{"formula": "orthorhombic AgO6ScSe2", "sg": "Pnma", "xc": "HSE06", "calculated electronic band gap [eV]": 5.2}
{"formula": "trigonal F6LiTcTl", "sg": "P-31c", "xc": "HSE06", "calculated electronic band gap [eV]": 4.2}
{"formula": "monoclinic S6Sn3Tl2", "sg": "C2/m", "xc": "HSE06", "calculated electronic band gap [eV]": 0.0}
{"formula": "orthorhombic Ca5Sr7", "sg": "Cmmm", "xc": "r²SCAN", "calculated electronic band gap [eV]": 0.0}
{"formula": "rhombohedral Ca2LuO6Sb", "sg": "R-3", "xc": "HSE06", "calculated electronic band gap [eV]": 5.6}
{"formula": "monoclinic Na4Se4Th", "sg": "C2/m", "xc": "HSE06", "calculated electronic band gap [eV]": 2.9}
{"formula": "tetragonal CaGe2Pd2", "sg": "P4/nmm", "xc": "r²SCAN", "calculated electronic band gap [eV]": 0.0, "lab value": "CaGe2Pd2 (I4/mmm): band gap = 0 eV (a metal, no gap)"}
{"formula": "triclinic PS4Sb", "sg": "P-1", "xc": "HSE06", "calculated electronic band gap [eV]": 2.8}
{"formula": "monoclinic F5FeMo", "sg": "C2/c", "xc": "r2SCAN+U", "calculated electronic band gap [eV]": 3.1}
{"formula": "triclinic C5H6N2NiO6", "sg": "P-1", "xc": "HSE06", "calculated electronic band gap [eV]": 4.6}
{"formula": "tetragonal EuLi2S4Si", "sg": "I-42m", "xc": "HSE06", "calculated electronic band gap [eV]": 2.6}
{"formula": "tetragonal Ti5VZn4", "sg": "P4/mmm", "xc": "r²SCAN", "calculated electronic band gap [eV]": 0.0}
{"formula": "tetragonal BiNNd2", "sg": "P4/nmm", "xc": "HSE06", "remark": "4f levels left out", "calculated electronic band gap [eV]": 0.0}
{"formula": "tetragonal AsLa5Se4", "sg": "I4/mmm", "xc": "HSE06", "calculated electronic band gap [eV]": 0.0}
{"formula": "quadruple perovskite Cu3Fe4O12Pr", "xc": "HSE06", "remark": "4f levels left out", "calculated electronic band gap [eV]": 2.1}
{"formula": "triclinic MgMn4S6", "sg": "P-1", "xc": "HSE06", "calculated electronic band gap [eV]": 0.4}